First-principles data

Task: estimate the r2SCAN meta-GGA result for monoclinic MgCd2Te3 (Cc, monoclinic).
Answer: electronic contribution to the dielectric constant 6.44

Task: estimate the r2SCAN meta-GGA result for trigonal BaCu2SnS4 (P3_121, trigonal).
Answer: electronic contribution to the dielectric constant 7.83
Measurements on BaCu2SnS4 (trigonal P31) find an electronic permittivity of 4.8 (film, spectroscopic ellipsometry).

Q: What does r2SCAN meta-GGA give for orthorhombic AsPO5 (P2_12_12_1, orthorhombic)?
A: The electronic contribution to the dielectric constant is 3.10.

Q: What does HSEsol give for triclinic CdAuO2 (P-1, triclinic)?
A: The electronic contribution to the dielectric constant is 5.67, the lowest zone-center optical phonon frequency is 89 cm^-1 and the top of the phonon spectrum at Γ with the LO–TO correction applied is 724 cm^-1.

Task: estimate the r2SCANh result for rhombohedral ScPaS4 (R-3m, rhombohedral).
Answer: electronic contribution to the dielectric constant 9.66, lowest zone-center optical phonon frequency 70 cm^-1 and top of the phonon spectrum at Γ with the LO–TO correction applied 349 cm^-1

Task: estimate the B3LYP result for Zr2SnO6 (P-31m).
Answer: electronic contribution to the dielectric constant 4.39, lowest zone-center optical phonon frequency 53 cm^-1 and top of the phonon spectrum at Γ with the LO–TO correction applied 705 cm^-1

Task: estimate the HSE06, on the structure from r2SCAN+U result for rhombohedral MgNi4O8 (R-3m, rhombohedral).
Answer: electronic contribution to the dielectric constant 6.60

Task: estimate the HSE06 hybrid DFT result for tetragonal ordered Ba0.5Sr0.5ZrO3 (I4mm, tetragonal).
Answer: electronic contribution to the dielectric constant 4.11, lowest zone-center optical phonon frequency -125 cm^-1 and top of the phonon spectrum at Γ with the LO–TO correction applied 835 cm^-1

Task: estimate the r2SCANh result for trigonal La3Ga3Al2SnO14 (P321, trigonal).
Answer: electronic contribution to the dielectric constant 3.52, lowest zone-center optical phonon frequency 15 cm^-1 and top of the phonon spectrum at Γ with the LO–TO correction applied 851 cm^-1

Q: What does r2SCANh give for La3Ga5SnO14 (P321)?
A: The electronic contribution to the dielectric constant is 3.63, the lowest zone-center optical phonon frequency is -21 cm^-1 and the top of the phonon spectrum at Γ with the LO–TO correction applied is 771 cm^-1.

Q: What does r2SCAN meta-GGA give for tetragonal ordered Cd0.2Zn0.8O (I-4m2, tetragonal)?
A: The electronic contribution to the dielectric constant is 5.18, the lowest zone-center optical phonon frequency is 57 cm^-1, the top of the phonon spectrum at Γ with the LO–TO correction applied is 545 cm^-1 and the mean infrared-active phonon frequency is 253 cm^-1.

Q: What does r2SCAN0 give for orthorhombic Ca3CdO4 (Cmmm, orthorhombic)?
A: The electronic contribution to the dielectric constant is 3.50, the lowest zone-center optical phonon frequency is 114 cm^-1 and the top of the phonon spectrum at Γ with the LO–TO correction applied is 576 cm^-1.